Ti4CoAl7 [#44], -4.5% biaxial strain parallel to (001) / PBE / mean atomic volume 14.4 Å3/atom
dhcp aluminium [#194], at 6 GPa / optB88-vdW / density of electronic states g(E) within roughly 0.2 eV on either side of the Fermi level 0.387 states/eV per atom / ⟨vF⟩ 13.11 10⁵ m/s
Na2TiWO6 [#146], -1.5% [11-20] uniaxial strain / HSE03 / calculated minimum direct band gap 3.146 eV
TiO2-II [Pbcn], +1% uniaxial strain along [001] / PET-MAD-S 1.6 (machine-learned potential) (remark: without LO-TO splitting) / highest optical phonon frequency at Γ 796 cm⁻¹; vs observed: unstrained TiO2 (rutile, P42/mnm): highest zone-centre phonon = 826 cm⁻¹ (Raman)
MgGeN2 [R3m], +2% biaxial strain in the (0001) plane / LAK / strain energy 10.15 meV atom⁻¹ / mean in-plane stress (negative in compression) 6.476 GPa
LaLuO3 [P63/mmc] / HSE06 / calculated minimum direct band gap 4.895 eV; vs observed: LaLuO3 (Pnma): optical gap = 5.6 eV (at an unstated temperature, on a single crystal)
NaLiC2 [C2/c] / HSE06@PBE / calculated Eg 4.69 eV
Cd4S3Te [#156] / PBEsol / mean atomic volume 27.0 Å3/atom
BaCuF4 [Cmc21], -2% uniaxial strain along [001] / LDA (remark: doubtful) / calculated Eg 0.00 eV
Cd2Zn3S3Te2 [#160] / Stillinger-Weber (force field) / mean atomic volume 25.0 Å3/atom
Zn2SeTe [#160], +1% [0001] uniaxial strain / PBEsol (remark: without LO-TO splitting) / highest optical phonon frequency at Γ 208 cm⁻¹
CuGaCr2Se6 [#146], -0.5% [0001] uniaxial strain / PBE / density of electronic states g(E) within roughly 0.2 eV on either side of the Fermi level 0.349 states/eV per atom / DOS spin polarization near EF 52.79 % / maximum local spin moment 2.757 μ_B